DFT results

monoclinic Pb₂Tl₂Se₃ (No. 12), (110) facet, slab thickness = 8.2 Å | r²SCAN | ionization energy 4.8 eV
orthorhombic ordered Hf₀.₂₅Zr₀.₇₅O₂ (No. 21) | GGA-PBEsol | cell volume per atom 14 Å3/atom
scheelite-type LuVO4 (I41/a), C substituting for O, 1 in 16 | B1WC | computed width of the largest electronic gap close to E_F 1.887 eV | computed occupied-unoccupied gap 1.887 eV | total magnetization of the cell 2 μB; vs measured: undoped LuVO4 (I41/amd): band gap = 3.76 eV (optical absorption)
hexagonal Ga₆Cu₄Y (No. 187), Si on the Ga site (12-fold site), doped with 8.33% silicon | HSE | electronic density of states near the Fermi level (within about 0.4 eV) 0.261 states/eV per atom
tetragonal Cu₃Pt₂Mo₃ (No. 115), Ir on the Pt site (next to 8 Cu and 4 Mo), on 1 of 8 sublattice sites | BLYP | electronic density of states near the Fermi level (within about 0.4 eV) 0.682 states/eV per atom
tetragonal Hg₂BeCdTe₄ (No. 121) | r²SCAN | cell volume per atom 32 Å3/atom
monoclinic ZnSr₂NAs (No. 11) | r²SCAN | computed lowest direct bandgap 1.253 eV
tetragonal Ga₂ZnPdSr (No. 119), (100) facet, slab thickness = 6.6 Å | GGA-PBEsol | computed band gap 0.0 eV
ScLuS₂Br₂, neutral vacant Lu site in a sheet, 36-atom simulation cell | GGA-PBEsol (remark: doubtful: the moment doesn't fit the electron count, so bands are partly filled on this k-mesh) | total magnetization of the cell 2 μB | maximum local spin moment 0.468 μB
monoclinic RuZr₅ (No. 12), (100) facet, slab thickness = 20.5 Å | GGA-PBEsol | surface energy σ 1.7 J/m^2
orthorhombic MoTaS₂Se₂ (No. 26), neutral Se antisite on the S site (next to 1 Mo and 2 Ta), 24-atom simulation cell | r2SCAN+D3(BJ) | average outward displacement of the defect's nearest neighbors 0.061 Å | maximum atomic displacement in the host lattice 0.083 Å
delta-Pd2Al3 (P-3m1), (10-10) surface, 18.2 Å film | HSE | electronic density of states near the Fermi level (within about 0.2 eV) 0.222 states/eV per atom
hexagonal CuSc₃Mg₃Ge₂ (No. 189) | r²SCAN | computed band gap 0.0 eV
monoclinic Pd₂CoFe₂Ni₂ (No. 6) | EAM (force field) | cell volume per atom 12 Å3/atom
orthorhombic ordered Mg₀.₅Zn₀.₅O (No. 21), neutral vacant Mg site (site 2 of 2), 24-atom simulation cell | LAK | total magnetization of the cell 2 μB | maximum local spin moment 0.419 μB
Si2Se (Cmcm), sheet, 1 layer | r2SCAN+rVV10 | ionization energy 4.9 eV